With LDA, we obtain for TiGeSe (space group P4/nmm) a volume per atom of 16 A^3/atom.
With GAM, we obtain for SrPdCu4 (space group P-6m2) a volume per atom of 18 A^3/atom.
Calculations on Li2RaTiSe4 (space group I-42m) with PET-MAD-S 1.6 (machine-learned potential) yield a volume per atom of 28 A^3/atom.
Experimentally, Ti3Cu4 (I4/mmm) has a volume of 13.86 Å³/atom (diffraction). Calculations on Ti3Cu4 (space group I4/mmm) with PET-OMat-S (machine-learned potential) yield a volume per atom of 14 A^3/atom.
Calculations on Rb2CsRhF6 (space group Fm-3m) with PBEsol yield a volume per atom of 20 A^3/atom.
With r2SCAN+D3(BJ)-ATM, we obtain for SrAgSn (space group P-6m2) a volume per atom of 27 A^3/atom.
Experimentally, C6H4S4 (P21/c) has a volume of 13.85 Å³/atom (98 K, diffraction). With r2SCAN+rVV10, we obtain for alpha-tetrathiafulvalene (C6H4S4) (space group P21/c) a volume per atom of 13 A^3/atom.
With PBEsol, we obtain for Ni3AgIn2Bi (space group Cm) a volume per atom of 17 A^3/atom.
With r2SCAN, we obtain for KRbSe2O8F2 (space group P1) a volume per atom of 16 A^3/atom.
Calculations on Al5P2AsSb2 (space group Imm2) with HSE06 yield a volume per atom of 24 A^3/atom.
Experiment gives unstrained Pb (Fm-3m) a volume of 30.33 Å³/atom (diffraction). Calculations on body-centered cubic elemental lead (-0.5% uniaxial strain along [001]) with PET-MAD-S 1.6 (machine-learned potential) yield a volume per atom of 31 A^3/atom.
Calculations on bismuth disulfide (BiS2) (space group C2/m) (+1.6% uniaxial strain along [001]) with r2SCAN+D3(BJ) yield a volume per atom of 24 A^3/atom.
With PBEsol, we obtain for TiWCu2Rh2 (space group Imm2) a volume per atom of 14 A^3/atom.
Calculations on Au2ScInS4 (space group P2221) with MACE-MPA-0 (machine-learned potential) yield a volume per atom of 25 A^3/atom.
With SevenNet-0 (machine-learned potential), we obtain for BAl2P2As (space group P3m1) a volume per atom of 19 A^3/atom.
Calculations on KTlInTiCl6 (space group R3) with PBEsol yield a volume per atom of 29 A^3/atom.
With PET-OMat-S (machine-learned potential), we obtain for V3Fe4 (space group I4/mmm) a volume per atom of 12 A^3/atom.
Calculations on ordered EuS0.5Te0.5 (space group P4/mmm) with MACE-MPA-0 (machine-learned potential) yield a volume per atom of 31 A^3/atom.
With PBEsol, we obtain for V5Ru3 (space group P4/mmm) a volume per atom of 13 A^3/atom.
With PET-MAD-S 1.6 (machine-learned potential), we obtain for Y3InN2 (space group P63/mmc) (at 4 GPa) a volume per atom of 18 A^3/atom.
With r2SCAN, we obtain for ZrNbW4Cr2N4 (space group I4mm) (-2.4% uniaxial strain along [001]) a volume per atom of 12 A^3/atom.
With PBEsol, we obtain for SrPbMgH6 (space group P3m1) a volume per atom of 12 A^3/atom.
With EAM (force field), we obtain for FeCo2Pt4Ni (space group P2/m) (+0.5% biaxial strain in the (100) plane) a volume per atom of 13 A^3/atom.
With PBEsol, we obtain for La4Zn3 (space group R-3) a volume per atom of 26 A^3/atom.
With PET-OMAD-S (machine-learned potential), we obtain for TiNbMoAl2 (space group P-1) (+2% uniaxial strain along [001]) a volume per atom of 16 A^3/atom.
With HSE06, we obtain for Na3VTe4 (space group R3m) a volume per atom of 31 A^3/atom.
Calculations on Zn2HgS2Te (space group Cm) with Stillinger-Weber (force field) yield a volume per atom of 24 A^3/atom.
Experiment gives BaMoO4 (I41/a) a volume of 16.67 Å³/atom (298 K, diffraction). Calculations on tetragonal barium molybdate(VI) with HSE06 yield a volume per atom of 17 A^3/atom.
Calculations on WV2C (space group Cmcm) (+1% uniaxial strain along [100]) with PBEsol yield a volume per atom of 11 A^3/atom.
With r2SCAN, we obtain for Ag9Cu3Sn4 (space group Pm) a volume per atom of 18 A^3/atom.
With SCAN+rVV10, we obtain for TlYbS2 (space group P63/mmc) a volume per atom of 25 A^3/atom.
Calculations on La2Rh2SiGeN2 (space group Imma) with r2SCAN yield a volume per atom of 17 A^3/atom.